Simulation summary

HfGeSi2O8 [Pm] by MACE-MPA-0 (machine-learned potential) => lowest optical-branch frequency at the BZ center (negative for an imaginary mode) 131.1 1/cm
ordered In<sub>0.5</sub>Al<sub>0.5</sub>P [P3m1, #156], -2% biaxial strain in the (11-20) plane by DFT-PBEsol => strain perpendicular to the (11-20) plane 1.635 %
RbLaMgO3 [Imm2], at 2 GPa by LAK => theoretical direct band gap 2.733 eV
AuGaH4 [Cmmm] by DFT (LDA) => D(E) averaged from about 0.2 eV below to about 0.2 eV above E<sub>F</sub> 0.043 states/eV per atom
Hf<sub>2</sub>ZrSi<sub>3</sub>N<sub>8</sub> [P1, #1] by DFT-PBEsol => theoretical direct band gap 2.598 eV
CoCuAl<sub>2</sub> [P4/mmm, #123] by DFT-PBEsol => D(E) averaged from about 0.2 eV below to about 0.2 eV above E<sub>F</sub> 0.448 states/eV per atom, Fermi-surface average of v<sub>F</sub> 4.890 10⁵ m/s, near-E<sub>F</sub> spin polarization 1.20 %, maximum spin magnetic moment on a single atom 0.351 μ_B
Ca2FeSnO6 [P4/mmm] by DFT-PBEsol => atomic volume 11.8 Å³/atom
strontium plumbate [Pm-3m, #221], on the lattice of SrTiO3 by DFT-PBE => mean nearest-neighbour distance 2.134 angstrom, mean distance d<sub>avg</sub> of the 6 nearest atoms from the Pb site 1.971 angstrom
vacancy-ordered double perovskite Cs2PbCl6 [Fm-3m] by PBEsol+D3(BJ) => Hill-averaged shear modulus G<sub>H</sub> 8.97 GPa, Hill Young's modulus E<sub>H</sub> 22.84 GPa, single-crystal elastic constant C11 24.68 GPa, single-crystal elastic constant C12 12.78 GPa, single-crystal elastic constant C44 11.82 GPa
Pb3HfSn2O9 [P4/mmm] by HSE06@PBE => theoretical direct band gap 4.141 eV
ordered Ta<sub>0.5</sub>Nb<sub>0.5</sub>C [R-3m, #166], at 6 GPa by DFT-PBE (remark: without LO-TO splitting) => ω<sub>max</sub>(Γ) 677 1/cm
FeCoSi<sub>4</sub> [Fd-3m, #227] by revPBE (remark: doubtful: it includes the strain energy of another functional's geometry) => heat of formation -0.33 eV/atom
Hf<sub>2</sub>TiN<sub>3</sub> [C2/m, #12], -3% uniaxial strain along [001] by AM05 => D(E) averaged from about 0.4 eV below to about 0.4 eV above E<sub>F</sub> 0.330 states/eV per atom
HgZn<sub>3</sub>S<sub>3</sub>Se [P3m1, #156] by DFT-PBEsol => lowest optical-branch frequency at the BZ center (negative for an imaginary mode) 28.63 1/cm
corundum-type indium oxide [R-3c, #167], +2.4% biaxial strain in the (0001) plane by DFT-PBEsol => electron effective mass 0.11 m_0; vs measured: unstrained In2O3 (cubic, Ia-3): electron mass = 0.3 m_e
strontium iodide [Fm-3m, #225], -1.5% biaxial strain in the (001) plane by PBE+D3(BJ) => atomic volume 40.7 Å³/atom; vs measured: unstrained SrI2 (Pbca): volume = 41.18 Å³/atom (diffraction)
ordered GeSe<sub>0.5</sub>Te<sub>0.5</sub> [R-3m, #166] by DFT-PBE => density ρ 5.872 g/cm³, mean nearest-neighbour distance 2.904 angstrom, a 4.131 angstrom, lattice parameter c 40.39 angstrom, mean distance d<sub>avg</sub> of the 6 nearest atoms from the Ge site 2.920 angstrom
MnFePd3Ni3 [P4mm] by r2SCAN+rVV10 (remark: doubtful: it includes the strain energy of another functional's geometry) => heat of formation -0.20 eV/atom
BaSrHf2O6 [P4/mmm, #123], +1.6% uniaxial strain along [100] by HSE06@PBE => theoretical band-gap energy 5.38 eV
Li2H6SeSO10 [P1], +1.6% biaxial strain in the (010) plane, other dimensions held by MACE-MPA-0 (machine-learned potential) => strain-induced change in total energy 1.014 meV/atom, half-trace of the in-plane stress tensor (compression negative) 0.886 GPa
CsMnCl3 [R-3m], +1.5% uniaxial strain along [1-100] by DFT-PBEsol (remark: not the ground state) => maximum spin magnetic moment on a single atom 4.423 μ_B, strain-induced change in total energy 0.473 meV/atom, uniaxial stress (+ tensile, − compressive) 0.442 GPa
SnMoSe<sub>4</sub> [P-6m2, #187], +1.5% biaxial strain in the (0001) plane by rev-vdW-DF2 => atomic volume 23.3 Å³/atom
Na<sub>3</sub>BiSe<sub>4</sub> [I-43m, #217] by DFT-r2SCAN => theoretical direct band gap 0.390 eV
Zn<sub>7</sub>S<sub>4</sub>Se<sub>3</sub> [R3m, #160], R3m order with 29% unlike pairs by DFT-PBEsol => heat of formation -0.74 eV/atom